DFT results

tetragonal TaZrBa2O6 (space group P4/mmm)
functional: AM05
atomic volume: 14 Å3/atom

monoclinic ordered P2Se0.5S2.5 (space group Cm), external pressure of 0.5 GPa
functional: PBE+D3(BJ)
atomic volume: 19 Å3/atom

rock-salt SnS (space group Fm-3m)
functional: MACE-MPA-0 (machine-learned potential)
B0: 58 GPa
experiment: SnS (Pnma): bulk modulus 36.6 GPa (synchrotron powder XRD under pressure)

trigonal YLaS3 (space group P3m1), [11-20] axis strained uniaxially by +1%
functional: DFT-PBEsol
strain energy Es: 0.195 meV atom⁻¹
uniaxial tensile stress (negative in compression): 0.277 GPa

cubic Li5SbO (space group F-43m)
functional: MACE-MPA-0 (machine-learned potential)
atomic volume: 17 Å3/atom

TiTaSi4 (space group P21/m), +1% biaxial strain in the (001) plane
functional: DFT (LDA)
atomic volume: 14 Å3/atom

rhombohedral ordered Ga0.5In0.5N (space group R-3m), at the lattice parameters of ScInN2
functional: PET-OMat-S (machine-learned potential)
remark: without LO-TO splitting
highest phonon wavenumber at q = 0 (without LO–TO splitting): 474 cm^-1

rhombohedral BiYTeSe (space group R3m)
functional: WC
near-Fermi-level density of states (DOS, window half-width ≈ 0.2 eV): 0.525 states/eV per atom
mean Fermi velocity ⟨vF⟩: 4.540 10⁵ m/s

orthorhombic Nb2TaK3O9 (space group Amm2)
functional: DFT-r2SCAN
me*: 0.51 m_e

orthorhombic Nb2Ti2CN3 (space group Pmmm), uniaxial ε_[010] = +1%, ε⊥ = 0
functional: DFT-PBEsol
computed energy gap: 0.0 eV

rhombohedral MnO (space group R-3m), -1% biaxial strain parallel to (0001)
functional: DFT-r2SCAN
mh* (harmonic average over directions): 0.831 m_e
maximum site-projected spin moment: 4.421 μB
experiment: unstrained MnO (AF rB1 (rhombohedrally distorted B1), R-3m): ordered moment 4.45 μB (for Mn)

In2TeS (space group R-3m)
functional: DFT (LDA)
atomic volume: 25 Å3/atom